Calculated properties

Formula & Symmetry & experimental value & Theory & Average volume per atom [A^3/atom] \\
\hline
orthorhombic potassium ferrate(V) & No. 62 & volume = 17.15 Å³/atom (diffraction) & r2SCAN+U & 17.3 \\